{"compound": "WGeSi", "space_group": "Fmm2", "system": "neutral Ge-on-Si antisite (next to 3 Ge, 2 Si and 5 W), 27-atom cell, from the pure elements", "method": "LDA", "remark": "doubtful: it includes the strain energy of another functional's geometry", "formation enthalpy [eV]": 0.54}
{"compound": "cristobalite-type BAsO4", "space_group": "I-4", "system": "neutral B vacancy, 30-atom cell", "method": "PBEsol", "M_tot per cell [μB]": 1, "maximum local spin moment [μB]": 0.391}
{"compound": "Cd2MgO4Zn", "space_group": "Amm2, #38", "method": "PBEsol", "average electron effective mass [mₑ]": 0.14}
{"compound": "Cu2Sb-type manganese aluminum germanide", "system": "(100) face, 3.9 Å thick film", "method": "PBE", "N(E) within ~0.2 eV of E_F [states/eV per atom]": 0.856, "spin polarization near the Fermi level [%]": -48.14, "maximum local spin moment [μB]": 3.244}
{"compound": "silicon dioxide", "system": "(10-10)-oriented film, ~7 Å thick, outermost O replaced by S", "method": "HSE06@PBE", "conduction band minimum below the vacuum level [eV]": 4.77}
{"compound": "ilmenite-type MgGeO3", "space_group": "R-3", "system": "(0001) surface, 18.3 Å film", "experiment": "bulk MgGeO3 (Pbca): optical gap 5.68 eV (polycrystal, 295 K, diffuse reflectance)", "method": "LDA", "computed direct gap E_g,dir [eV]": 3.852}
{"compound": "HfZrN2", "space_group": "R-3m", "method": "PBE", "N(E) within ~0.4 eV of E_F [states/eV per atom]": 0.311}
{"compound": "In4SSe2Te", "space_group": "R3m, #160", "method": "PBE+D3(BJ)", "unit cell dimension a [Å]": 4.078, "lattice parameter c [Å]": 49.87}
{"compound": "KN3", "space_group": "C2/m", "experiment": "KN3 (I4/mcm): electronic permittivity 2.3", "method": "PBEsol", "average high-frequency dielectric constant": 2.231, "polarization-averaged long-wavelength refractive index": 1.494}
{"compound": "Mo2S3Se", "space_group": "C2/m, #12", "system": "atomically thin sheet, layer count 1", "method": "LDA", "cleaving energy [J/m^2]": 0.32}
{"compound": "CuO3Sn2", "space_group": "P4/nmm, #129", "system": "atomically thin sheet, layer count 1", "method": "rev-vdW-DF2", "⟨d_NN⟩ [Å]": 2.150, "geometric thickness (center to center of the outermost atoms) [Å]": 11.31, "unit cell dimension a [Å]": 3.824}
{"compound": "CoLa2O6Ru", "space_group": "P21/c, #14", "method": "PBE", "net spin moment [μ_B/atom]": 0.50}